{"compound": "ordered Si0.5Ge0.5", "space_group": "I-4m2, #119", "method": "HSE06@PBE", "theoretical direct band gap [eV]": 1.123}
{"compound": "Y2InN3", "space_group": "P-3m1, #164", "method": "mBJ", "theoretical direct band gap [eV]": 2.802}
{"compound": "GeBi2S2Te2", "system": "sheet, biaxial in-plane strain ε = +1.5%", "method": "rSCAN", "remark": "doubtful: the gap is so narrow that the bands may be crossed or inverted", "theoretical direct band gap [eV]": 0.280}
{"compound": "ScGe2SbTe5", "space_group": "P3m1, #156", "system": "(0001) plane strained biaxially by +1.5%", "method": "HSE03", "theoretical direct band gap [eV]": 0.565}
{"compound": "MgCd2ZnS4", "space_group": "Cm, #8", "method": "GGA-PBEsol", "theoretical direct band gap [eV]": 1.588}
{"compound": "SnSiGe2O8", "space_group": "P2/m, #10", "system": "shear strain of +1.12% between the [001] and [010] directions", "method": "HSE06@PBE", "theoretical direct band gap [eV]": 3.205}
{"compound": "Ga5Al5C6N2", "space_group": "P3m1, #156", "method": "GGA-PBEsol", "theoretical direct band gap [eV]": 1.006}
{"compound": "gamma-triphosphorus pentanitride", "space_group": "Imm2, #44", "system": "(001) plane strained biaxially by -1.2%", "method": "GGA-PBEsol", "theoretical direct band gap [eV]": 3.139}
{"compound": "BaCd2P2", "space_group": "P-3m1, #164", "lab value": "band gap 1.46 eV (powder, photoluminescence)", "method": "HSE", "theoretical direct band gap [eV]": 1.404}
{"compound": "SbSI (antimony sulfide iodide)", "space_group": "P21/m, #11", "system": "uniaxially strained by -1.5% along [100]", "lab value": "unstrained SbSI (phase not stated): smallest direct gap 2.03 eV (thermoabsorption)", "method": "HSE06@PBE", "remark": "doubtful: the cells may differ in a second way, such as a distortion that only some of them made, so their differences needn't come from the stated change", "theoretical direct band gap [eV]": 2.146}
{"compound": "rhombohedral BiAlO3", "space_group": "R3c, #161", "system": "uniaxially strained by +2.4% along [0001]", "method": "GGA-PBEsol", "theoretical direct band gap [eV]": 2.981}
{"compound": "ordered W0.2Mo0.8S2", "space_group": "Cm, #8", "system": "(100) plane strained biaxially by +3%", "lab value": "W0.2Mo0.8S2 (alloy, P63/mmc): optical gap 1.82 eV (monolayer, PL emission energy, photoluminescence)", "method": "DFT-LDA", "theoretical direct band gap [eV]": 1.243}
{"compound": "YAlO3", "space_group": "R32", "system": "-1% biaxial strain in the (0001) plane", "method": "HSE06@PBE", "theoretical direct band gap [eV]": 6.352}
{"compound": "zinc-blende aluminum antimonide", "system": "under biaxial strain of +3% in the (001) plane, other dimensions fixed", "lab value": "unstrained AlSb (zincblende, F-43m): smallest direct gap 2.22 eV (298 K, electroreflectance)", "method": "GGA-PBE", "theoretical direct band gap [eV]": 1.088}
{"compound": "ordered Hf0.5Ti0.5O2", "space_group": "P-421m, #113", "system": "+1% strain along the [100] axis, no transverse cell relaxation", "method": "B3LYP", "theoretical direct band gap [eV]": 4.185}
{"compound": "BaHfSi3O9", "space_group": "P-6c2, #188", "system": "(0001) plane strained biaxially by -0.8%", "method": "HSE06@PBE", "theoretical direct band gap [eV]": 6.838}
{"compound": "MgZn2Te3", "space_group": "P3m1, #156", "method": "HSE06@PBE", "theoretical direct band gap [eV]": 2.237}
{"compound": "ZnWO4", "space_group": "P2/c", "system": "-1% biaxial strain in the (100) plane", "method": "PBE0@PBE", "theoretical direct band gap [eV]": 5.431}
{"compound": "wurtzite indium(III) phosphide", "space_group": "P63mc, #186", "system": "under an applied pressure of 1.5 GPa", "lab value": "InP (P63mc): band gap 1.42 eV (nanostructure, 300 K, photoluminescence)", "method": "GLLB-SC", "theoretical direct band gap [eV]": 1.426}
{"compound": "ordered Ge0.5Si0.5O2", "space_group": "P21212, #18", "system": "under biaxial strain of +2.4% in the (100) plane, other dimensions fixed", "method": "PBEsol+D3(BJ)", "theoretical direct band gap [eV]": 2.497}
{"compound": "Lu2Ge2O5", "space_group": "P-3m1, #164", "system": "under an applied pressure of 8 GPa", "method": "PBE0@PBE", "theoretical direct band gap [eV]": 2.309}
{"compound": "Hf2ZrSn3N8", "space_group": "P1, #1", "method": "HSE06@PBE", "theoretical direct band gap [eV]": 2.283}
{"compound": "K2LaScTe4", "space_group": "C2/m, #12", "system": "using the K2LaYTe4 cell parameters", "method": "GGA-PBE", "theoretical direct band gap [eV]": 1.266}
{"compound": "beta-germanium(IV) nitride", "space_group": "P63/m, #176", "method": "PBE0@PBE", "theoretical direct band gap [eV]": 4.338}
{"compound": "Mg8S7Se", "space_group": "P3m1", "system": "-0.5% uniaxial strain along [1-100]", "method": "HSE06@PBE", "theoretical direct band gap [eV]": 3.505}
{"compound": "Ba2TiSnO6", "space_group": "P4/mmm", "system": "at 4 GPa", "method": "GGA-PBEsol", "theoretical direct band gap [eV]": 2.096}
{"compound": "SnGeSeTe", "space_group": "R3m, #160", "method": "HSE", "theoretical direct band gap [eV]": 0.778}
{"compound": "BaPbOS", "space_group": "R3m", "system": "-2% uniaxial strain along [0001]", "method": "RPBE", "theoretical direct band gap [eV]": 1.952}
{"compound": "Na2TeO4 (disodium tellurate)", "space_group": "Fddd, #70", "method": "GGA-PBE", "theoretical direct band gap [eV]": 2.371}
{"compound": "GeBiSbTe4", "system": "sheet, biaxial in-plane strain ε = +1%", "method": "HSE06@PBE", "theoretical direct band gap [eV]": 0.961}
{"compound": "BaSrTi2O6 (BST50)", "space_group": "P4mm, #99", "system": "(001) plane strained biaxially by +1.5%", "lab value": "BaSrTi2O6 (alloy, Pm-3m): smallest direct gap 3.96 eV (film, optical transmittance)", "method": "GGA-PBEsol", "theoretical direct band gap [eV]": 2.092}
{"compound": "Pb2ZrTiO6 (PZT 50/50)", "space_group": "P4/mmm, #123", "system": "using the Ba2ZrTiO6 cell parameters", "method": "r²SCAN", "theoretical direct band gap [eV]": 2.040}